Simulation summary

Compound; Space group; Case; Method; Remark; Result; lab value
potassium auride oxide (K3AuO); Pm-3m; N_O center, 1 out of 7; DFT (PBEsol); -; net spin magnetic moment per cell 1 μ_B; -
Mg4SeTe3; P-4m2; Cl substituting for Se, 1 in 4; DFT (PBEsol); -; ΔE_sub 0.99 eV; -
ordered In0.8Ga0.2P; R3m; (11-20)-oriented surface, 8.2 Å slab; HSE06+D3(BJ)-ATM; -; computed electronic band gap 2.03 eV; bulk In0.8Ga0.2P (alloy, F-43m): band gap = 1.54 eV (single crystal, 300 K, direct, absorption)
ordered Hf0.5Ti0.5Ga2; I-4m2; neutral V_Ga center (next to 6 Ga, 4 Hf and 2 Ti), 24-atom simulation cell; DFT (PBE); -; "average outward breathing displacement of the defect's nearest neighbours -0.046 Å; greatest distance moved by any host atom 0.158 Å"; -
ordered W0.5Mo0.5; Cmmm; (100)-oriented surface, 7.9 Å slab; DFT (PBEsol); -; γ_surf 4.08 J/m²; -
GaInAg2Se4; C2; neutral Se_In center, +2.4% biaxial strain in the (110) plane, 32-atom supercell; DFT (PBEsol); -; "average outward breathing displacement of the defect's nearest neighbours 0.086 Å; greatest distance moved by any host atom 0.352 Å"; -
ZnCdO2; P-4m2; -; SevenNet-l3i5 (machine-learned potential); -; average volume per atom 14.6 Å³/atom; -
BaNaP; P-62m; -; DFT (PBEsol); -; "ρ 3.854 g/cm^3; ⟨dNN⟩ 3.088 Å; a 7.853 Å; unit cell dimension c 4.630 Å; average bond length from Ba to its 11 closest atoms 3.474 Å"; a = 7.94, c = 4.676 Å (diffraction)
ordered Ta0.5Nb0.5Al3; C2/m; (010)-oriented surface, 3.9 Å slab; DFT (PBE); -; D(E) averaged from about 0.2 eV below to about 0.2 eV above EF 0.913 states/eV per atom; -
InAlSc3N5; Imm2; -; DFT (PBEsol); -; "ρ 5.252 g/cm^3; ⟨dNN⟩ 2.171 Å; a 3.126 Å; lattice parameter b 4.477 Å; unit cell dimension c 15.66 Å; average bond length from In to its 6 closest atoms 2.298 Å"; -
ZrHfS2Se2; P3m1; P_Se center (next to 3 Hf), 1 out of 8; r2SCAN+rVV10; doubtful; "net spin magnetic moment per cell 0.224 μ_B; largest single-site spin moment (m_max) 0.045 μ_B"; -
K4SeS4; P-43m; -; MACE-MPA-0 (machine-learned potential); -; "Hill-averaged shear modulus GH 7.25 GPa; Hill Young's modulus EH 19.04 GPa; elastic stiffness c11 31.78 GPa; elastic stiffness c12 9.61 GPa; elastic stiffness c44 5.42 GPa; frequency of the highest optical mode at Γ in the computed cell 286.1 cm-1"; -
ordered RbTe0.5S0.5; P3; Br_Te center (site 3 of 3), 1 out of 9; PET-OMat-S (machine-learned potential); -; ΔE_sub -1.56 eV; -
ordered InTe0.5Se0.5; R3m; I_Se center, 1 out of 7; PBE+D3(BJ); -; "a 4.230 Å; unit cell dimension c 25.51 Å; doped-site bond distance d_avg, averaged over the 3 nearest neighbours 3.043 Å; lattice volume change on a per-atom basis 1.890 %"; -
gadolinium orthogallate (GdGaO3); C2/m; (001)-oriented surface, 17.3 Å slab; r2SCAN+D3(BJ); doubtful: it includes the strain energy of another functional's geometry; γ_surf 2.12 J/m²; -
Ru3AlHf2; P-3m1; -; PET-OMAD-S (machine-learned potential); -; average volume per atom 15.4 Å³/atom; -
Sn3In3Au3Pd5Cd; Cm; dopants on nearby sites; DFT (PBEsol); doubtful; E_int of the pair (< 0 for attraction) -0.370 eV; -
SnPbSSe; R3m; (11-20)-oriented surface, 4.2 Å slab; vdW-DF-cx; -; valence band maximum below the vacuum level 4.77 eV; -
WSSe; Cm; freestanding sheet, 1-layer slab; optB88-vdW; -; electron affinity χ 4.02 eV; -
ZnHg4CdSe6; Cm; -; MACE-MPA-0 (machine-learned potential); -; formation energy -0.36 eV atom⁻¹; -
AgNaCl2; P4/mmm; (110)-oriented surface, 8.3 Å slab; HSE06@PBE; -; valence band maximum below the vacuum level 6.18 eV; -
1T-PtSe2; P-3m1; under +1.6% of biaxial strain in the (0001) plane; DFT-LDA; -; D(E) averaged from about 0.4 eV below to about 0.4 eV above EF 0.272 states/eV per atom; -
lead fluoride (PbF2); P41212; (001)-oriented surface, 6.0 Å slab; DFT (PBEsol); -; computed electronic band gap 3.89 eV; bulk PbF2 (cubic, Fm-3m): band gap = 5.0 eV
W2Mo2S7Te; P3m1; N substituting for S (site 5 of 7), 1 in 21; DFT (PBEsol); doubtful: it includes the strain energy of another functional's geometry; ΔE_sub 1.44 eV; -
B2 iron monoaluminide; -; (110)-oriented surface, 6.2 Å slab; DFT-LDA; -; net magnetization 0.69 μB per atom; -
TiO2; Pnma; (010) surface, 7.5 Å film; DFT (PBEsol); -; valence band maximum below the vacuum level 7.75 eV; TiO2 (anatase, I41/amd): ionisation energy = 7.3 eV (valence band maximum relative to vacuum)
Mo2NbTi; C2/m; neutral V_Mo center, 32-atom simulation cell; DFT (PBE); -; D(E) averaged from about 0.4 eV below to about 0.4 eV above EF 1.098 states/eV per atom; -
CoMnEuAs2; I-4m2; (100)-oriented surface, 3.9 Å slab; DFT (PBEsol); doubtful; γ_surf 1.29 J/m²; -
Al2AsBi; P3m1; (11-20) surface, 12.8 Å film; LAK; doubtful: it includes the strain energy of another functional's geometry; γ_surf 0.40 J/m²; -
Mo2W2S5Se3; Cm; freestanding sheet, 2L; HSE06@PBE; doubtful; valence band maximum below the vacuum level 5.18 eV; -
NiSnBr6; R3; sheet, 1 layer; PW91; -; valence band maximum below the vacuum level 6.47 eV; -
HfZrSi2; P21/c; (001) surface, 12.2 Å film; DFT (PBEsol); -; workfunction 3.25 eV; -